Computed values

According to DFT (r2SCAN), the (010) facet of Ba<sub>4</sub>GaSbO<sub>8</sub> in Cmmm has an E<sub>surf</sub> of 0.48 J m-2. At the DFT (r2SCAN) level, Ba<sub>3</sub>Sn<sub>2</sub>O<sub>7</sub> in I4/mmm shows a heat of formation of -2.55 eV atom⁻¹. Experimentally, TiH2 (I4/mmm) has a volume of 7.25 Å³/atom (diffraction). According to DFT (r2SCAN), epsilon-TiH<sub>2</sub> in I4/mmm has a cell volume per atom of 7.1 Å³ per atom. At the DFT (PBEsol) level, Ti4Ni4Ge7 in I4/mmm shows a cell volume per atom of 13.8 Å³ per atom. According to DFT (r2SCAN), AlSiP in R3m has a bulk modulus of 91 GPa. At the DFT (r2SCAN) level, Ta6Co16Ge7 in Fm-3m shows a heat of formation of -0.21 eV atom⁻¹. According to DFT (r2SCAN), the (112) surface of infinite-layer SrCuO2 in P4/mmm has an E<sub>surf</sub> of 1.02 J m-2. According to DFT (r2SCAN), the (001) facet of Ca<sub>4</sub>Ni<sub>3</sub>C<sub>5</sub> in C2/m (spin-unpolarized) has an E<sub>surf</sub> of 0.94 J m-2. At the DFT (r2SCAN) level, Sc<sub>2</sub>SnO<sub>2</sub> in I4/mmm shows a crystallographic density D<sub>x</sub> of 4.68 g/cm³, a ΔE vs. competing phases of 82 meV/atom, a cohesive energy of 6.08 eV atom⁻¹ and an electronic DOS g(E<sub>F</sub>) of 0.17 per eV per atom. According to derived from the RPA on the spins' coupling (on r²SCAN+U's orbitals), K<sub>2</sub>MoF<sub>5</sub> in C2/c has a ΔE<sub>RPA</sub> = E(FM) − E(lowest antiparallel order) of 6.1 meV per magnetic atom. At the r²SCAN+rVV10 level, MnPSe<sub>3</sub> in R-3 shows a heat of formation of -0.51 eV atom⁻¹. According to DFT (r2SCAN), Ca<sub>3</sub>Ge in Pm-3m has a cell volume per atom of 28.4 Å³ per atom. According to DFT (r2SCAN), the (11-1) facet of YAl<sub>3</sub>N<sub>4</sub> in Cm has an E<sub>surf</sub> of 1.44 J m-2. At the DFT (r2SCAN) level, Pt<sub>5</sub>ZnGa<sub>2</sub> in Cmmm shows a magnetic moment of 0.00 μB per atom. At the r²SCAN+U level, CaCoSi<sub>2</sub>O<sub>6</sub> pyroxene shows a magnetic moment of 0.00 μB per atom. In the lab, Ga2Se3 (phase not stated) shows a formation enthalpy of -406 kJ/mol. According to r²SCAN+rVV10, orthorhombic Ga<sub>2</sub>Se<sub>3</sub> has a heat of formation of -0.69 eV atom⁻¹. According to r²SCAN+rVV10, CuC<sub>6</sub>H<sub>10</sub>O<sub>4</sub>N<sub>2</sub>·2H<sub>2</sub>O in P2<sub>1</sub> has a magnetic moment of 0.00 μB per atom. According to DFT (r2SCAN), Y<sub>6</sub>Sb<sub>5</sub> in C2/m has a modulus of rigidity of 33 GPa and a modulus of elasticity in tension of 83 GPa. At the hybrid DFT (HSE06) level, HgZn<sub>2</sub>S<sub>3</sub> in Fdd2 shows a calculated direct band gap of 2.15 eV. As measured, CoAsS (Pca21) has a density of 6.33 g/cm³. According to DFT (r2SCAN), CoAsS in Pmn21 has a crystallographic density D<sub>x</sub> of 6.25 g/cm³, a ΔE vs. competing phases of -65 meV/atom and a cohesive energy of 4.00 eV atom⁻¹. According to a fit to the RPA's screening (on r²SCAN's bands), ilmenite-type CuVO<sub>3</sub> in R-3 has a range-separation parameter of 1.41 Å⁻¹. As measured, SrPd3O4 (Pm-3n) has a volume of 12.36 Å³/atom (diffraction). At the r²SCAN+rVV10 level, SrPd3O4 in Pm-3n shows a cell volume per atom of 12.3 Å³ per atom. According to spin-polarised G0W0@HSE06 (with r²SCAN+U's spin-orbit coupling added), NaFeTi<sub>3</sub>O<sub>8</sub> in Cm has a conduction band edge spin splitting (HSE06+G0W0 with SOC) of 0.00 eV, a G0W0(HSE06) quasiparticle gap including SOC of 4.46 eV and a separation between the CBM and the lowest empty d state in spin-orbit-corrected one-shot GW starting from HSE06 of 0.00 eV. According to DFT (r2SCAN), Ba2InNbO6 in Fm-3m has a crystallographic density D<sub>x</sub> of 6.70 g/cm³, a ΔE vs. competing phases of -61 meV/atom and a cohesive energy of 5.90 eV atom⁻¹.